First-principles data

When tristrontium aluminate (#139) (+2.4% biaxial strain in the (100) plane, other dimensions held) is calculated with LDA, the calculated smallest direct gap is 2.137 eV. In the lab, unstrained Sr3Al2O6 (Pa-3) shows a band gap of 6.3 eV.
When Na₂PbI₄ (#74) is calculated with BEEF-vdW, the calculated smallest direct gap is 1.455 eV.
When Cu₃NbSeTe₃ (#160) is calculated with DD-RSH-CAM, the calculated smallest direct gap is 2.199 eV.
When monochlorogermane (#36) (at 1 GPa) is calculated with DD-r2SCANH, the calculated smallest direct gap is 7.782 eV.
We ran r2SCAN+D3(BJ) on C₆H₄F₈N₂O₆ (#2) and found that its calculated smallest direct gap is 4.941 eV.
We ran GFN1-xTB (tight binding) on boron nitride (#187) (+1% uniaxial strain along [1-100]) and found that its calculated smallest direct gap is 3.943 eV. When BN (hexagonal (h-BN), P63/mmc) is measured, the smallest direct gap is 6.45 eV (film, doped, 300 K, photocurrent excitation spectroscopy).
When MgAl2SnO6 (P-3m1) is calculated with r2SCAN+D3(BJ), the calculated smallest direct gap is 0.532 eV.
We ran GW (G₀W₀@r2SCAN) on Ga₃B₂As₄Sb (#8) (on the lattice of In3B2As4Sb) and found that its calculated smallest direct gap is 0.761 eV.
When In₆P₄SbAs (#21) is calculated with evGW@r2SCAN, the calculated smallest direct gap is 0.704 eV.
When In₃GaPAs₃ (#8) (-1% biaxial strain in the (001) plane) is calculated with HSE06, the calculated smallest direct gap is 0.678 eV.
When monoclinic ZrO2 (P21/c) (+2.25% shear strain between [100] and [010]) is calculated with MN15, the calculated smallest direct gap is 7.096 eV. In experiments on unstrained ZrO2 (monoclinic, P21/c), the smallest direct gap is 5.3 eV (electron energy loss spectroscopy).
When Cd3STe2 (P3m1) is calculated with M06-SX, the calculated smallest direct gap is 1.012 eV.
We ran HSE06 on Ag₄Cd₂SiGeS₈ (#6) (+2% biaxial strain in the (001) plane) and found that its calculated smallest direct gap is 1.995 eV, its energy relative to the unstrained cell is 4.563 meV/atom and its mean in-plane stress, positive in tension is 1.613 GPa.
We ran vdW-DF-C09 on Co₂BiAsS₂ (#4) and found that its calculated smallest direct gap is 0.485 eV.
When KSrHgSb (P-43m) is calculated with DD-r2SCANH, the calculated smallest direct gap is 1.564 eV.
We ran PBEsol on Lu₂AlNbO₇ (#8) (+0.8% biaxial strain in the (001) plane) and found that its calculated smallest direct gap is 4.143 eV.